Computed values

We ran PET-MAD-S 1.6 (machine-learned potential) on InGa2B2As5 (R3m) and found that its wavenumber of the lowest-lying optical phonon at the Brillouin zone centre (negative if imaginary) is 45.18 cm⁻¹.

We ran GFN1-xTB (tight binding) on Cu2ZnI3Cl (Cm) and found that its bulk modulus is 31 GPa.

When rhombohedral alite (Ca3SiO5) is calculated with DFT (r2SCAN), the volume per atom is 13.6 Å³ per atom. In experiments on Ca3SiO5 (R3m), the volume is 13.10 Å³/atom (diffraction).

When Au2AlGaS4 (I-4) is calculated with DFT (r2SCAN), the ρ_calc is 6.123 g/cc, the average nearest-neighbor distance ⟨dNN⟩ is 2.331 Å, the length of lattice vector a is 5.637 Å, the c-axis lattice parameter is 10.56 Å and the ⟨dNN⟩ (Au site, 4-fold coordination) is 2.514 Å.

When ZrVW2 (P4/mmm) (with the lattice vectors of NbVW2) is calculated with DFT (r2SCAN), the in-plane ρ0 × λ (⊥ c) is 4.949 10⁻¹⁶ Ω m² and the ρ0λ along c is 5.553 10⁻¹⁶ Ω m².

When CaScAs (P4/nmm) is calculated with DFT (PBEsol), the in-plane ρ0 × λ (⊥ c) is 21.59 10⁻¹⁶ Ω m², the ρ0λ along c is 27.10 10⁻¹⁶ Ω m², the Hill-averaged Poisson ratio is 0.216, the longitudinal acoustic velocity (polycrystalline average) is 5.381 km s⁻¹, the polycrystalline shear wave velocity is 3.239 km s⁻¹ and the elastic-constant Debye temperature TD is 376.6 K.

When ScAgCuSn (F-43m) is calculated with DFT (PBEsol), the wavenumber of the lowest-lying optical phonon at the Brillouin zone centre (negative if imaginary) is 105.7 cm⁻¹.

When Rh5Pt (Cmmm) is calculated with DFT (PBEsol), the elastic-constant Debye temperature TD is 468.0 K.

We ran PET-OMat-S (machine-learned potential) on CsInBr2 (C2/c) (remark: doubtful: it relaxed to a cell whose proportions differ from the given one's by over 8%; without LO-TO splitting) and found that its top zone-centre optical mode is 93 cm⁻¹.

We ran DFT-LDA on NbMn4Al (F-43m) (remark: doubtful) and found that its E_form is -0.24 eV per atom.

We ran DFT (r2SCAN) on Cu2InGaSe4 (I-4) and found that its total (electronic + ionic) dielectric constant is 10.3.

We ran DFT (PBEsol) on HgCu4 (I4/m) and found that its volume per atom is 13.1 Å³ per atom.

When Ba4SbICl4 (Cm) (uniaxially strained by +0.5% along [010]) is calculated with DFT (r2SCAN), the maximum first-shell bond length around barium is 3.790 Å.

We ran DFT (r2SCAN) on BaAgInGa2 (Imm2) and found that its E_form is -0.42 eV per atom.

When Hf2VS3Se3 (R3) is calculated with r²SCAN+rVV10, the magnetic moment per atom is 0.12 μB per atom.

When Hf3NbC2N2 (P-6m2) is calculated with DFT (PBEsol), the bulk modulus is 266 GPa.

When B4PAsSb2 (Pmm2) is calculated with PET-MAD-S 1.6 (machine-learned potential), the E_form is 0.09 eV per atom.

When CaIn3Pd4 (Im-3m) is calculated with DFT (r2SCAN), the E_form is -0.62 eV per atom.

We ran PET-OMat-S+D3(BJ) (machine-learned potential) on rock-salt GaN (Fm-3m) (-1% biaxial strain in the (111) plane) and found that its E_strain is 3.259 meV atom⁻¹ and its average in-plane stress (tensile positive) is -5.583 GPa.

We ran rev-vdW-DF2 on WMoS3Se (P3m1) (uniaxially strained by +2.4% along [0001]) (remark: without LO-TO splitting) and found that its top zone-centre optical mode is 453 cm⁻¹.

When BaPdSe2O6 (C2/c) is calculated with DFT (r2SCAN), the total (electronic + ionic) dielectric constant is 7.8.

We ran DFT (PBEsol) on ScZrSi2As2 (P4mm) and found that its single-crystal elastic constant C33 is 167.8 GPa, its single-crystal elastic constant C44 is 41.56 GPa, its Hill-averaged Poisson ratio is 0.286, its longitudinal acoustic velocity (polycrystalline average) is 5.897 km s⁻¹, its polycrystalline shear wave velocity is 3.228 km s⁻¹ and its elastic-constant Debye temperature TD is 411.2 K.

We ran DFT (PBEsol) on ordered In0.5Al0.5Sb (P3m1) and found that its ρ_calc is 5.021 g/cc, its average nearest-neighbor distance ⟨dNN⟩ is 2.711 Å, its length of lattice vector a is 4.470 Å, its c-axis lattice parameter is 7.366 Å and its ⟨dNN⟩ (Al site, 4-fold coordination) is 2.702 Å.

When K2ThI5Br (Cm) is calculated with r²SCAN+D3(BJ), the average distance from I to its 3 nearest neighbors is 3.354 Å and the average distance from Br to its 3 nearest neighbors is 3.141 Å.